Computed values

When Sc2In3AlN6 (Pm) is calculated with DFT-r2SCAN, the volume is 11.6 Å³/atom.

When Y2TaNbO8 (C2) is calculated with DFT-PBE, the volume is 12.6 Å³/atom.

We ran DFT-PBEsol on RbScRu2O6 (I-42m) and found that its volume is 11.4 Å³/atom.

We ran SevenNet-l3i5 (machine-learned potential) on Mg2Ni3Ga (R-3m) (+1.5% uniaxial strain parallel to [1-100]) and found that its volume is 14.0 Å³/atom.

When α-manganese(II) sulfide (Fm-3m) (3 GPa) is calculated with DFT-PBE (remark: not the ground state), the volume is 15.7 Å³/atom. In experiments on MnS (Fm-3m) at ambient pressure, the volume is 17.82 Å³/atom (diffraction).

When TlAuBi2 (P4/mmm) is calculated with DFT-PBE, the volume is 27.8 Å³/atom.

We ran DFT-PBE on GeSi3 (Pm) and found that its volume is 21.3 Å³/atom.

We ran DFT-r2SCAN on TiSi2 (Fm-3m) and found that its volume is 17.4 Å³/atom. Measurements on TiSi2 (Fddd) find a volume of 14.14 Å³/atom (diffraction).